Relaxed structures from a DFT study of vanadium (V, which isn't a vacancy) on Hf's site in HfS2 (P-3m1)

They can include metastable forms and reference structures, such as a clean host or a free molecule. Learned potentials proposed many of the starting structures, and made any amorphous part.

A periodic cell (Hf17S36V, charge +1), relaxed in HSE06:
54
Lattice="10.8913 0 0 5.4457 9.4321 0 0 0 11.7602" pbc="T T T"
Hf 10.891 6.281 0.049
Hf 5.455 3.143 0.059
V 10.874 0.046 0.299
S 10.894 1.959 1.428
S 3.618 2.089 1.441
S 7.285 2.086 1.44
S 9.049 5.219 1.415
S 12.738 5.222 1.417
S 5.451 5.261 1.428
S 10.901 8.403 1.43
S 14.646 8.44 1.408
S 7.142 8.455 1.404
S 1.813 1.047 4.427
S 9.084 1.047 4.427
S 5.447 1.054 4.434
S 3.636 4.189 4.437
S 7.258 4.19 4.435
S 10.894 4.182 4.417
S 5.448 7.342 4.43
S 9.069 7.342 4.418
S 12.718 7.341 4.419
Hf 10.893 6.288 5.842
Hf 0.002 0.001 5.881
Hf 3.631 0.002 5.866
Hf 7.262 0.002 5.867
Hf 1.817 3.143 5.869
Hf 5.447 3.144 5.878
Hf 9.078 3.145 5.867
Hf 3.633 6.287 5.869
Hf 7.264 6.288 5.868
S 3.626 2.091 7.311
S 7.269 2.093 7.311
S 10.892 2.099 7.308
S 5.448 5.247 7.311
S 9.086 5.244 7.295
S 12.699 5.244 7.296
S 7.266 8.383 7.306
S 10.893 8.376 7.293
S 14.521 8.384 7.305
S 5.453 1.065 10.319
S 3.657 4.169 10.306
S 7.248 4.174 10.31
S 10.898 4.175 10.342
S 9.079 7.346 10.342
S 12.713 7.344 10.344
S 9.253 0.948 10.448
S 1.661 0.955 10.443
S 5.446 7.505 10.422
Hf 3.626 0.022 11.728
Hf 7.259 0.021 11.732
Hf 1.853 3.139 11.71
Hf 9.055 3.138 11.708
Hf 3.664 6.283 11.704
Hf 7.231 6.3 11.701

A periodic cell (Hf17S36V, net moment 1 μB), relaxed in HSE06 with forces of up to 0.17 eV/Å left:
54
Lattice="10.8913 0 0 5.4457 9.4321 0 0 0 11.7602" pbc="T T T"
Hf 7.292 0.002 0.005
Hf 3.658 6.337 0.025
Hf 7.241 6.34 0.024
Hf 10.893 6.289 0.05
Hf 9.057 9.428 0.006
V 10.903 0.072 0.083
S 10.901 1.955 1.385
S 3.62 2.104 1.419
S 7.282 2.104 1.425
S 5.452 5.24 1.439
S 9.072 5.212 1.431
S 12.716 5.214 1.435
S 7.186 8.445 1.413
S 10.897 8.391 1.444
S 14.6 8.436 1.404
S 9.078 1.046 4.449
S 10.893 4.185 4.444
S 9.072 7.335 4.449
S 12.714 7.335 4.447
S 1.815 1.046 4.451
S 5.449 1.052 4.455
S 3.634 4.189 4.455
S 7.259 4.188 4.454
S 5.447 7.335 4.454
Hf 3.632 -0.001 5.882
Hf 1.816 3.142 5.883
Hf 5.447 3.145 5.891
Hf 9.077 3.142 5.882
Hf 3.634 6.286 5.885
Hf 7.259 6.284 5.885
Hf 10.894 6.286 5.871
Hf 5.445 9.43 5.885
Hf 12.709 9.43 5.882
S 3.628 2.093 7.318
S 7.265 2.092 7.317
S 10.892 2.095 7.313
S 5.446 5.241 7.323
S 9.082 5.239 7.31
S 12.705 5.239 7.311
S 7.263 8.382 7.313
S 10.893 8.378 7.309
S 14.521 8.382 7.316
S 5.449 1.046 10.341
S 3.639 4.201 10.329
S 7.265 4.208 10.332
S 10.893 4.205 10.33
S 1.721 0.987 10.394
S 9.177 0.987 10.386
S 9.08 7.327 10.352
S 12.712 7.331 10.354
S 5.448 7.467 10.412
Hf 1.825 3.148 11.712
Hf 9.067 3.132 11.713
Hf 5.448 3.144 11.759

A periodic cell (Hf17S36V, charge -1, net moment 2 μB), relaxed in HSE06:
54
Lattice="10.8913 0 0 5.4457 9.4321 0 0 0 11.7602" pbc="T T T"
V 0.005 0.001 0.001
Hf 9.108 3.104 -0.001
Hf 3.661 6.334 0.016
Hf 7.242 6.33 0
Hf 10.897 6.289 0.048
Hf 12.767 9.431 0.015
S 10.899 2.036 1.401
S 3.638 2.098 1.422
S 7.257 2.108 1.428
S 5.456 5.229 1.432
S 9.067 5.232 1.435
S 12.718 5.226 1.433
S 7.214 8.415 1.402
S 10.888 8.399 1.432
S 14.567 8.406 1.423
S 1.817 1.047 4.444
S 5.447 1.049 4.447
S 9.077 1.048 4.446
S 3.634 4.192 4.449
S 7.261 4.192 4.448
S 10.893 4.191 4.444
S 5.448 7.337 4.444
S 9.075 7.338 4.44
S 12.709 7.338 4.443
Hf 0.001 0 5.88
Hf 3.631 -0.001 5.88
Hf 7.263 0 5.881
Hf 1.816 3.141 5.88
Hf 5.448 3.143 5.886
Hf 9.078 3.142 5.881
Hf 3.633 6.291 5.88
Hf 7.262 6.291 5.879
Hf 10.891 6.29 5.874
S 3.631 2.093 7.317
S 7.264 2.094 7.319
S 10.892 2.095 7.315
S 5.447 5.242 7.316
S 9.078 5.24 7.312
S 12.706 5.241 7.31
S 7.262 8.385 7.315
S 10.892 8.383 7.313
S 14.523 8.385 7.316
S 1.78 1.026 10.338
S 5.459 1.034 10.329
S 3.625 4.208 10.325
S 7.276 4.199 10.328
S 10.893 4.205 10.327
S 9.088 7.326 10.328
S 12.705 7.332 10.34
S 9.133 1.019 10.358
S 5.45 7.396 10.359
Hf 3.58 0.001 11.745
Hf 1.795 3.099 11.743
Hf 5.444 3.144 11.713

A periodic cell (Hf17S36V, charge -2, net moment 3 μB), relaxed in HSE06:
54
Lattice="10.8913 0 0 5.4457 9.4321 0 0 0 11.7602" pbc="T T T"
V 0.004 0 0
Hf 7.346 0.002 0.001
Hf 3.677 6.357 0.002
Hf 7.227 6.355 0.001
Hf 10.899 6.291 0.066
S 3.642 2.101 1.429
S 7.255 2.103 1.432
S 10.894 2.097 1.44
S 5.451 5.229 1.433
S 9.071 5.233 1.425
S 12.723 5.23 1.426
S 7.264 8.384 1.441
S 10.894 8.402 1.427
S 14.53 8.387 1.443
S 1.816 1.047 4.446
S 5.448 1.046 4.449
S 9.079 1.047 4.445
S 10.894 4.193 4.447
S 5.447 7.339 4.445
S 9.079 7.338 4.444
S 12.708 7.338 4.444
S 3.632 4.194 4.451
S 7.264 4.193 4.45
Hf 0.002 0 5.88
Hf 3.628 -0.001 5.88
Hf 1.815 3.139 5.881
Hf 5.447 3.142 5.885
Hf 9.08 3.14 5.881
Hf 3.633 6.294 5.88
Hf 7.262 6.294 5.879
Hf 10.893 6.29 5.875
Hf 12.712 9.431 5.88
S 3.631 2.094 7.315
S 7.263 2.094 7.315
S 10.893 2.093 7.316
S 5.447 5.241 7.312
S 9.077 5.24 7.311
S 12.708 5.239 7.31
S 7.261 8.386 7.316
S 10.892 8.385 7.312
S 14.525 8.385 7.315
S 1.815 1.046 10.317
S 5.451 1.031 10.333
S 9.081 1.049 10.319
S 3.622 4.203 10.334
S 7.274 4.2 10.335
S 10.894 4.204 10.326
S 5.451 7.336 10.319
S 9.09 7.329 10.327
S 12.703 7.331 10.33
Hf 5.446 3.142 11.694
Hf 1.777 3.076 11.757
Hf 9.118 3.079 11.759
Hf 8.999 9.43 11.759

A periodic cell (Hf17S36V, charge -3), relaxed in HSE06:
54
Lattice="10.8913 0 0 5.4457 9.4321 0 0 0 11.7602" pbc="T T T"
V 0.009 0.006 0.025
Hf 3.569 0.003 0.002
Hf 7.338 -0.001 0.03
Hf 1.789 3.084 0.001
Hf 9.1 3.1 0.006
Hf 3.669 6.35 0.034
Hf 7.232 6.33 0.006
Hf 10.909 6.297 0.066
S 10.881 2.027 1.417
S 3.636 2.098 1.436
S 7.257 2.104 1.444
S 5.454 5.226 1.448
S 9.071 5.238 1.435
S 12.722 5.222 1.441
S 7.194 8.411 1.416
S 10.885 8.407 1.441
S 14.571 8.409 1.443
S 5.446 1.06 4.446
S 9.069 1.059 4.449
S 3.634 4.201 4.446
S 7.251 4.2 4.45
S 5.44 7.345 4.449
S 12.71 7.347 4.444
S 1.823 1.058 4.459
S 10.898 4.198 4.456
S 9.083 7.348 4.46
Hf 3.633 0.004 5.9
Hf 7.264 0.002 5.9
Hf 1.82 3.144 5.896
Hf 5.448 3.144 5.907
Hf 9.063 3.142 5.886
Hf 3.635 6.289 5.901
Hf 7.25 6.286 5.888
Hf 10.896 6.288 5.893
Hf 16.327 9.431 5.886
S 3.624 2.085 7.337
S 10.882 2.087 7.332
S 9.069 5.23 7.333
S 12.702 5.226 7.331
S 7.252 8.372 7.335
S 10.887 8.368 7.33
S 14.526 8.374 7.35
S 7.266 2.086 7.354
S 5.45 5.231 7.355
S 5.457 1.033 10.346
S 3.622 4.212 10.347
S 7.272 4.202 10.342
S 10.897 4.203 10.347
S 9.088 7.331 10.347
S 12.713 7.339 10.349
S 1.758 1.013 10.351
S 9.147 1.015 10.377
S 5.449 7.423 10.378
Hf 5.44 3.14 11.724

A periodic cell (Hf17S36V, charge -3, net moment 4 μB), relaxed in HSE06 with forces of up to 0.11 eV/Å left:
54
Lattice="10.8913 0 0 5.4457 9.4321 0 0 0 11.7602" pbc="T T T"
V 0.005 0.001 0
Hf 3.547 0 0
Hf 7.353 0.001 0
Hf 9.122 3.076 -0.001
Hf 3.681 6.365 0.002
Hf 7.225 6.358 0
Hf 10.896 6.291 0.068
S 3.649 2.105 1.424
S 7.256 2.103 1.424
S 10.892 2.09 1.429
S 5.451 5.227 1.426
S 9.069 5.233 1.419
S 12.723 5.229 1.414
S 7.258 8.385 1.43
S 10.893 8.404 1.417
S 14.535 8.392 1.431
S 1.816 1.06 4.447
S 5.448 1.06 4.447
S 9.076 1.058 4.445
S 3.631 4.201 4.442
S 7.261 4.2 4.445
S 10.893 4.2 4.443
S 5.445 7.345 4.446
S 9.078 7.345 4.446
S 12.709 7.345 4.442
Hf 0 0 5.88
Hf 3.63 0.002 5.881
Hf 1.817 3.145 5.88
Hf 5.444 3.147 5.884
Hf 9.078 3.142 5.88
Hf 3.633 6.287 5.88
Hf 7.26 6.288 5.88
Hf 10.896 6.286 5.876
Hf 12.711 9.431 5.879
S 3.632 2.087 7.318
S 7.26 2.087 7.316
S 10.895 2.088 7.314
S 5.446 5.232 7.319
S 9.078 5.231 7.314
S 12.709 5.231 7.317
S 7.262 8.374 7.314
S 10.893 8.373 7.314
S 14.523 8.371 7.314
S 1.811 1.042 10.328
S 5.453 1.03 10.343
S 9.088 1.049 10.33
S 3.623 4.205 10.345
S 7.278 4.2 10.341
S 10.896 4.207 10.334
S 5.454 7.343 10.331
S 9.09 7.331 10.335
S 12.696 7.328 10.336
Hf 5.45 3.142 11.692
Hf 1.774 3.068 11.758

A periodic cell (Hf17S36V, charge -2, net moment 3 μB), relaxed in HSE06 with forces of up to 0.10 eV/Å left:
54
Lattice="10.8913 0 0 5.4457 9.4321 0 0 0 11.7602" pbc="T T T"
V 0.005 0.001 0.002
Hf 7.313 -0.001 0.023
Hf 9.104 3.107 0
Hf 3.656 6.329 0.023
Hf 7.244 6.327 -0.001
Hf 10.897 6.291 0.054
S 10.903 2.039 1.385
S 3.639 2.098 1.407
S 7.255 2.107 1.425
S 5.456 5.227 1.425
S 9.07 5.233 1.43
S 12.713 5.228 1.431
S 7.219 8.418 1.386
S 10.888 8.396 1.431
S 14.556 8.401 1.416
S 1.816 1.056 4.441
S 5.449 1.06 4.442
S 9.075 1.057 4.442
S 3.634 4.202 4.443
S 7.26 4.199 4.444
S 10.893 4.2 4.44
S 5.446 7.346 4.442
S 9.074 7.348 4.439
S 12.71 7.348 4.438
Hf 0 0 5.879
Hf 3.632 0.002 5.879
Hf 7.263 0 5.88
Hf 1.817 3.142 5.88
Hf 5.447 3.143 5.885
Hf 9.077 3.142 5.88
Hf 3.632 6.29 5.88
Hf 7.26 6.288 5.879
Hf 10.893 6.29 5.874
S 3.632 2.086 7.322
S 7.263 2.085 7.322
S 10.893 2.087 7.317
S 5.446 5.231 7.322
S 9.079 5.232 7.315
S 12.707 5.231 7.316
S 7.264 8.375 7.315
S 10.893 8.374 7.317
S 14.522 8.375 7.319
S 1.79 1.031 10.346
S 5.459 1.037 10.33
S 3.631 4.206 10.329
S 7.275 4.199 10.331
S 10.891 4.208 10.335
S 9.092 7.326 10.334
S 9.128 1.015 10.375
S 12.705 7.334 10.354
S 5.444 7.393 10.376
Hf 3.588 0 11.738
Hf 1.799 3.105 11.737
Hf 5.447 3.142 11.708

A periodic cell (Hf17S36V, charge +1), relaxed in DD-RSH-CAM with forces of up to 0.11 eV/Å left:
54
Lattice="10.8913 0 0 5.4457 9.4321 0 0 0 11.7602" pbc="T T T"
Hf 10.891 6.281 0.047
Hf 5.455 3.143 0.059
V 10.876 0.044 0.251
S 10.895 1.941 1.42
S 3.616 2.088 1.443
S 7.288 2.085 1.441
S 9.05 5.219 1.42
S 12.736 5.224 1.423
S 5.45 5.263 1.431
S 10.901 8.402 1.435
S 7.129 8.463 1.4
S 14.661 8.451 1.403
S 1.813 1.047 4.426
S 9.083 1.047 4.426
S 5.447 1.054 4.433
S 3.636 4.189 4.435
S 7.258 4.19 4.434
S 10.894 4.182 4.416
S 5.448 7.341 4.429
S 9.07 7.341 4.417
S 12.717 7.34 4.418
Hf 10.892 6.287 5.844
Hf 0.002 0.001 5.881
Hf 3.631 0.001 5.867
Hf 7.263 0.002 5.868
Hf 1.816 3.144 5.87
Hf 5.447 3.144 5.88
Hf 9.078 3.145 5.868
Hf 3.633 6.287 5.87
Hf 7.264 6.288 5.869
S 3.626 2.092 7.315
S 7.269 2.093 7.314
S 10.892 2.099 7.311
S 5.449 5.247 7.316
S 9.086 5.243 7.3
S 12.7 5.244 7.3
S 7.266 8.383 7.309
S 10.893 8.376 7.297
S 14.521 8.384 7.309
S 5.452 1.063 10.322
S 3.654 4.172 10.309
S 7.251 4.176 10.313
S 10.898 4.176 10.339
S 9.079 7.346 10.341
S 12.712 7.342 10.341
S 9.254 0.946 10.437
S 1.658 0.953 10.435
S 5.446 7.511 10.415
Hf 3.625 0.018 11.733
Hf 7.26 0.017 11.736
Hf 1.848 3.139 11.715
Hf 9.06 3.137 11.712
Hf 3.661 6.287 11.71
Hf 7.233 6.303 11.707

A periodic cell (Hf17S36V, charge +1, net moment 2 μB), relaxed in DD-RSH-CAM with forces of up to 0.11 eV/Å left:
54
Lattice="10.8913 0 0 5.4457 9.4321 0 0 0 11.7602" pbc="T T T"
Hf 3.612 0.002 0.001
V 10.897 0.028 0.021
Hf 7.25 6.331 0.029
Hf 10.895 6.284 0.03
Hf 14.536 6.325 0.025
Hf 12.731 9.429 0.001
S 10.904 1.942 1.368
S 3.628 2.104 1.427
S 7.273 2.102 1.423
S 5.448 5.239 1.442
S 9.074 5.214 1.433
S 12.714 5.214 1.436
S 7.182 8.449 1.403
S 10.891 8.391 1.44
S 14.611 8.443 1.395
S 1.817 1.047 4.438
S 9.079 1.046 4.44
S 5.447 1.051 4.444
S 3.635 4.189 4.443
S 7.26 4.189 4.444
S 10.894 4.185 4.433
S 5.447 7.336 4.44
S 9.075 7.337 4.434
S 12.712 7.337 4.434
Hf 0.002 0 5.879
Hf 7.262 0 5.878
Hf 1.816 3.143 5.878
Hf 5.447 3.144 5.888
Hf 9.079 3.144 5.878
Hf 3.632 6.287 5.877
Hf 7.263 6.288 5.878
Hf 10.893 6.286 5.868
Hf 9.077 9.431 5.878
S 3.627 2.094 7.321
S 7.266 2.095 7.321
S 10.893 2.095 7.317
S 5.447 5.246 7.322
S 9.08 5.242 7.313
S 12.705 5.242 7.312
S 7.261 8.385 7.319
S 10.892 8.38 7.312
S 14.524 8.384 7.318
S 5.451 1.042 10.328
S 3.636 4.209 10.322
S 7.269 4.21 10.329
S 10.899 4.197 10.32
S 9.077 7.331 10.342
S 12.713 7.327 10.336
S 1.726 0.985 10.369
S 9.171 0.979 10.365
S 5.447 7.481 10.4
Hf 1.821 3.124 11.721
Hf 5.447 3.147 11.749
Hf 9.082 3.117 11.722

A periodic cell (Hf17S36V, net moment 1 μB), relaxed in DD-RSH-CAM with forces of up to 0.24 eV/Å left:
54
Lattice="10.8913 0 0 5.4457 9.4321 0 0 0 11.7602" pbc="T T T"
Hf 7.287 0.003 0.006
Hf 7.245 6.341 0.029
Hf 10.894 6.287 0.049
Hf 14.545 6.337 0.029
Hf 9.061 9.429 0.008
V 10.9 0.06 0.061
S 10.902 1.941 1.377
S 3.623 2.106 1.421
S 7.28 2.105 1.426
S 5.452 5.243 1.444
S 9.073 5.21 1.435
S 12.714 5.212 1.44
S 10.897 8.392 1.449
S 14.605 8.442 1.405
S 7.18 8.451 1.411
S 1.815 1.045 4.449
S 9.077 1.046 4.447
S 10.893 4.185 4.442
S 9.072 7.335 4.447
S 12.714 7.335 4.444
S 5.449 1.052 4.452
S 3.634 4.189 4.452
S 7.259 4.187 4.452
S 5.447 7.335 4.45
Hf 3.632 0.001 5.883
Hf 1.817 3.141 5.883
Hf 5.446 3.144 5.892
Hf 9.077 3.141 5.882
Hf 3.634 6.287 5.885
Hf 7.258 6.284 5.885
Hf 10.894 6.286 5.872
Hf 5.445 9.431 5.885
Hf 12.709 9.43 5.882
S 3.629 2.093 7.323
S 7.264 2.092 7.321
S 10.893 2.095 7.317
S 5.445 5.24 7.327
S 9.081 5.239 7.313
S 12.706 5.239 7.314
S 7.263 8.382 7.317
S 10.893 8.379 7.313
S 14.521 8.382 7.32
S 5.448 1.047 10.337
S 3.638 4.205 10.328
S 7.267 4.213 10.332
S 10.893 4.207 10.325
S 1.72 0.985 10.391
S 9.178 0.983 10.383
S 9.082 7.328 10.351
S 12.711 7.331 10.353
S 5.448 7.473 10.411
Hf 1.822 3.145 11.714
Hf 9.071 3.129 11.714
Hf 5.449 3.149 11.758

A periodic cell (Hf17S36V, charge -1, net moment 2 μB), relaxed in DD-RSH-CAM:
54
Lattice="10.8913 0 0 5.4457 9.4321 0 0 0 11.7602" pbc="T T T"
V 0.005 0.001 0.001
Hf 7.311 -0.001 0.013
Hf 9.104 3.107 0
Hf 3.658 6.326 0.014
Hf 7.243 6.326 0
Hf 10.899 6.29 0.052
S 10.902 2.05 1.394
S 3.643 2.102 1.417
S 7.255 2.106 1.427
S 5.453 5.227 1.43
S 9.069 5.234 1.433
S 12.722 5.228 1.435
S 7.228 8.412 1.394
S 10.89 8.4 1.436
S 14.56 8.404 1.415
S 9.076 1.05 4.447
S 1.816 1.052 4.449
S 5.449 1.053 4.449
S 3.632 4.191 4.445
S 7.26 4.188 4.448
S 10.893 4.189 4.443
S 5.445 7.335 4.449
S 9.077 7.336 4.449
S 12.71 7.336 4.444
Hf 0 0.002 5.88
Hf 3.632 0.003 5.88
Hf 1.817 3.147 5.88
Hf 5.444 3.147 5.885
Hf 9.079 3.145 5.88
Hf 3.63 6.284 5.881
Hf 7.26 6.285 5.88
Hf 10.897 6.285 5.875
Hf 12.708 9.431 5.88
S 3.629 2.097 7.316
S 7.262 2.096 7.313
S 10.895 2.098 7.313
S 5.445 5.242 7.317
S 9.08 5.242 7.311
S 12.707 5.24 7.316
S 7.263 8.383 7.31
S 10.892 8.38 7.31
S 14.523 8.381 7.311
S 1.786 1.029 10.345
S 5.455 1.034 10.325
S 3.624 4.205 10.324
S 7.276 4.199 10.328
S 10.894 4.207 10.33
S 9.092 7.328 10.332
S 12.702 7.329 10.344
S 9.118 1.021 10.366
S 5.445 7.383 10.366
Hf 3.59 0.001 11.747
Hf 1.799 3.106 11.745
Hf 5.447 3.143 11.709

A periodic cell (Hf17S36V, charge -2, net moment 3 μB), relaxed in DD-RSH-CAM:
54
Lattice="10.8913 0 0 5.4457 9.4321 0 0 0 11.7602" pbc="T T T"
V 0.004 0 0
Hf 7.342 0.002 0.001
Hf 3.674 6.354 0.003
Hf 7.23 6.35 0.001
Hf 10.899 6.292 0.066
S 3.643 2.102 1.431
S 7.253 2.105 1.434
S 10.894 2.117 1.446
S 5.451 5.226 1.435
S 9.071 5.233 1.429
S 12.724 5.229 1.43
S 7.28 8.375 1.447
S 10.894 8.403 1.43
S 14.514 8.378 1.45
S 1.816 1.048 4.444
S 5.448 1.047 4.446
S 9.079 1.048 4.443
S 3.631 4.193 4.447
S 7.264 4.193 4.447
S 10.893 4.193 4.445
S 5.447 7.338 4.443
S 9.079 7.337 4.443
S 12.708 7.337 4.443
Hf 0.002 0 5.88
Hf 3.629 -0.001 5.88
Hf 7.266 -0.001 5.88
Hf 1.815 3.141 5.881
Hf 5.448 3.143 5.883
Hf 9.08 3.141 5.881
Hf 3.633 6.292 5.88
Hf 7.262 6.292 5.879
Hf 10.893 6.289 5.877
S 3.632 2.095 7.316
S 7.263 2.095 7.316
S 10.893 2.094 7.318
S 5.447 5.241 7.314
S 9.077 5.24 7.315
S 12.709 5.24 7.314
S 7.262 8.385 7.318
S 10.893 8.385 7.315
S 14.525 8.385 7.317
S 5.451 1.03 10.33
S 1.831 1.055 10.31
S 9.064 1.058 10.313
S 3.621 4.204 10.33
S 7.274 4.2 10.33
S 10.894 4.207 10.324
S 5.451 7.316 10.314
S 9.092 7.327 10.325
S 12.701 7.331 10.328
Hf 5.446 3.141 11.694
Hf 1.779 3.079 11.757
Hf 9.116 3.083 11.759
Hf 9.003 9.43 11.758

A periodic cell (Hf17S36V, charge -3), relaxed in DD-RSH-CAM:
54
Lattice="10.8913 0 0 5.4457 9.4321 0 0 0 11.7602" pbc="T T T"
V 0.007 0.005 0.025
Hf 9.098 3.104 0.01
Hf 3.663 6.345 0.041
Hf 7.233 6.326 0.009
Hf 12.777 9.427 0.037
Hf 10.907 6.295 0.063
S 10.887 2.023 1.416
S 3.636 2.099 1.435
S 7.255 2.104 1.447
S 9.07 5.237 1.444
S 12.719 5.215 1.444
S 7.197 8.417 1.413
S 10.878 8.407 1.443
S 5.454 5.223 1.452
S 14.56 8.403 1.451
S 5.448 1.063 4.444
S 9.069 1.062 4.444
S 3.635 4.202 4.443
S 7.251 4.202 4.442
S 5.439 7.346 4.444
S 12.71 7.349 4.444
S 1.822 1.062 4.456
S 10.897 4.2 4.454
S 9.082 7.349 4.457
Hf 3.631 0.004 5.898
Hf 7.266 0.003 5.901
Hf 1.818 3.145 5.896
Hf 5.451 3.146 5.906
Hf 9.064 3.143 5.887
Hf 3.637 6.287 5.902
Hf 7.25 6.284 5.887
Hf 10.894 6.286 5.893
Hf 16.327 9.431 5.886
S 3.624 2.085 7.338
S 10.884 2.086 7.338
S 9.07 5.229 7.34
S 12.702 5.226 7.334
S 7.255 8.37 7.338
S 10.886 8.368 7.332
S 7.267 2.085 7.356
S 5.451 5.229 7.356
S 14.526 8.37 7.351
S 1.767 1.02 10.341
S 5.464 1.035 10.341
S 3.626 4.217 10.341
S 7.272 4.202 10.339
S 10.892 4.206 10.345
S 9.088 7.327 10.346
S 12.713 7.338 10.349
S 9.15 1.014 10.381
S 5.448 7.424 10.382
Hf 3.575 0.009 11.75
Hf 5.44 3.141 11.73
Hf 1.796 3.089 11.75

A periodic cell (Hf17S36V, charge -3, net moment 4 μB), relaxed in DD-RSH-CAM:
54
Lattice="10.8913 0 0 5.4457 9.4321 0 0 0 11.7602" pbc="T T T"
V 0.005 0.001 -0.001
Hf 7.348 0.005 0
Hf 3.679 6.357 0.002
Hf 7.225 6.357 0.001
Hf 8.998 9.43 0
Hf 10.907 6.293 0.068
S 3.64 2.1 1.43
S 7.249 2.108 1.43
S 10.896 2.117 1.444
S 5.452 5.223 1.432
S 9.069 5.232 1.419
S 12.733 5.227 1.427
S 7.281 8.376 1.446
S 10.896 8.41 1.426
S 14.513 8.377 1.446
S 1.818 1.052 4.436
S 5.445 1.052 4.435
S 9.077 1.056 4.439
S 3.631 4.201 4.444
S 7.263 4.203 4.441
S 10.892 4.204 4.443
S 5.45 7.348 4.437
S 9.077 7.349 4.435
S 12.704 7.348 4.439
Hf 0.003 0 5.88
Hf 7.261 0.002 5.88
Hf 1.814 3.136 5.881
Hf 5.45 3.137 5.881
Hf 9.077 3.141 5.882
Hf 7.265 6.293 5.879
Hf 10.889 6.293 5.879
Hf 14.524 6.295 5.879
Hf 9.077 9.43 5.88
S 3.634 2.083 7.322
S 7.265 2.084 7.324
S 10.89 2.083 7.324
S 5.449 5.228 7.315
S 9.077 5.23 7.322
S 12.707 5.229 7.316
S 7.264 8.377 7.324
S 10.893 8.378 7.324
S 14.523 8.38 7.322
S 5.449 1.024 10.334
S 1.832 1.056 10.314
S 9.065 1.057 10.313
S 3.614 4.206 10.333
S 7.277 4.202 10.34
S 10.893 4.209 10.329
S 5.45 7.317 10.315
S 9.095 7.325 10.332
S 12.707 7.334 10.331
Hf 5.44 3.14 11.692
Hf 1.777 3.076 11.759
Hf 9.119 3.075 11.759

A periodic cell (Hf17S36V, charge -2, net moment 3 μB), relaxed in DD-RSH-CAM:
54
Lattice="10.8913 0 0 5.4457 9.4321 0 0 0 11.7602" pbc="T T T"
V 0.004 0.001 0
Hf 9.106 3.102 0
Hf 3.656 6.332 0.012
Hf 7.239 6.331 0
Hf 12.76 9.429 0.012
Hf 10.901 6.292 0.052
S 10.902 2.05 1.398
S 3.646 2.104 1.422
S 7.254 2.103 1.426
S 5.45 5.226 1.427
S 9.068 5.233 1.43
S 12.724 5.224 1.434
S 7.229 8.413 1.397
S 10.887 8.404 1.435
S 14.561 8.405 1.417
S 1.816 1.059 4.437
S 5.445 1.058 4.439
S 9.078 1.058 4.437
S 3.632 4.201 4.438
S 7.261 4.202 4.44
S 10.892 4.2 4.434
S 5.446 7.346 4.437
S 9.076 7.346 4.434
S 12.708 7.347 4.435
Hf 0.003 0 5.88
Hf 7.264 0 5.88
Hf 1.815 3.143 5.88
Hf 5.447 3.144 5.884
Hf 9.079 3.143 5.88
Hf 3.632 6.289 5.88
Hf 7.262 6.291 5.88
Hf 10.892 6.287 5.875
Hf 9.074 9.431 5.88
S 3.63 2.085 7.324
S 7.264 2.086 7.325
S 10.893 2.086 7.323
S 5.448 5.233 7.324
S 9.078 5.231 7.321
S 12.707 5.231 7.322
S 7.262 8.375 7.324
S 10.893 8.373 7.32
S 14.524 8.374 7.322
S 1.784 1.028 10.344
S 5.458 1.03 10.325
S 3.623 4.208 10.326
S 7.278 4.2 10.329
S 10.896 4.207 10.334
S 9.092 7.33 10.336
S 12.701 7.33 10.339
S 9.117 1.02 10.362
S 5.443 7.383 10.362
Hf 3.586 0.006 11.749
Hf 1.799 3.101 11.748
Hf 5.447 3.141 11.709
